Computed values

formula  symmetry  case  observed  theory  remark  highest zone-center phonon [cm⁻¹]
cubic AgMg  Pm-3m  -  -  LDA  without LO-TO splitting  216
rhombohedral NbSe2  R-3m  -  -  PBE+D3(BJ)  without LO-TO splitting  312
WSSe  -  2D slab, strained +2% along both in-plane axes  -  Stillinger-Weber (force field)  without LO-TO splitting  483
rock salt LaAs  Fm-3m  -3.6% (001) biaxial strain  -  CHGNet 0.3.0 (machine-learned potential)  without LO-TO splitting  114
hexagonal Cs5NaSe3  P-62m  -  -  PET-OMAD-S (machine-learned potential)  without LO-TO splitting  226
tetragonal Cu3Co2Ni3  P-4m2  -  -  PET-OMat-S (machine-learned potential)  without LO-TO splitting  278
trigonal CaZn2S2Se  P3m1  -  -  PET-OMat-S+D3(BJ) (machine-learned potential)  without LO-TO splitting  352
orthorhombic K2SrCdSb2  Pmc2_1  -  -  PBEsol  without LO-TO splitting  152
orthorhombic YSc2Ga2N5  Immm  -  -  SevenNet-0 (machine-learned potential)  without LO-TO splitting  667
trigonal PbHgSSe  P3m1  -  -  PET-MAD-S 1.6 (machine-learned potential)  without LO-TO splitting  261
rhombohedral InScO3  R3  -  -  PBE  without LO-TO splitting  589
cubic Ge  Ia-3  -  Ge (Fd-3m): highest zone-centre phonon = 300 cm⁻¹ (at room temperature, by Raman spectroscopy, on intrinsic Ge)  r²SCAN  without LO-TO splitting  250